Computed values

We ran HISS on the (100) face of ScAl2Si (scandium aluminum silicide) in #119 (9.7 Å thick film) and found that its calculated bandgap energy is 0.00 eV.

We ran r2SCAN on Sb4Te3SeBr4 in P3m1 and found that its calculated bandgap energy is 1.02 eV.

We ran PBEsol on intermetallic Ti3NbIr4Co4 in #44 and found that its calculated bandgap energy is 0.00 eV.

We ran HSE06 on the (110) face of intermetallic ScPtAgIn in #216 (4.7 Å thick film) and found that its calculated bandgap energy is 0.00 eV.

We ran HSE12 on the (100) face of ScSeS in #2 (7.4 Å thick film) and found that its calculated bandgap energy is 1.74 eV.

We ran HSE06+D3 on an atomically thin sheet of ordered SnS1.5Te0.5 in #12 (2-layer stack) and found that its calculated bandgap energy is 1.28 eV.

Experimentally, bulk GaP0.5As0.5 (alloy, F-43m) has a band gap of 2.0 eV (300 K). When the (100) face of ordered GaP0.5As0.5 in #29 (10.2 Å thick film) is calculated with TASK, the calculated bandgap energy is 1.49 eV.

We ran HSE06 on TaMo2N3 (tantalum molybdenum nitride) in #162 and found that its calculated bandgap energy is 0.00 eV.